Computed values

## InS (space group I4/mmm, tetragonal)
HSE06 hybrid DFT results
computed band gap: 0.53 eV
measured: InS (Pnnm): band gap 1.9 eV (single crystal, 300 K, optical measurements)

## NbTa₂Mo (space group Fm3̄m, cubic)
rSCAN results
computed band gap: 0.00 eV

## yuanjiangite (AuSn), uniaxial strain ε = +0.5% along [0001]
HSE06 hybrid DFT results
computed band gap: 0.00 eV
measured: unstrained AuSn (B8_1, P63/mmc): band gap 0 eV (a metal, no gap)

## CoAgTe4 (space group P2/m)
DFT-LDA results
computed band gap: 0.00 eV

## LaTiTaO₆ (space group P3̄1c, trigonal), +0.5% isotropic strain within the (0001) plane
rSCAN results
computed band gap: 3.97 eV

## Pb₂GeSeTe₂ (space group Imm2, orthorhombic), at the lattice parameters of Pb₂SnSeTe₂
DFT-LDA results
computed band gap: 0.44 eV

## AgCuHgGeTe4 (space group I-4)
DFT-LDA results
computed band gap: 0.00 eV

## wolframite-type MgWO₄, (001) in-plane biaxial strain of +1.6%, no out-of-plane cell relaxation
r²SCAN+rVV10 results
computed band gap: 3.77 eV
measured: unstrained MgWO4 (wolframite, monoclinic, P2/c): band gap 4.06 eV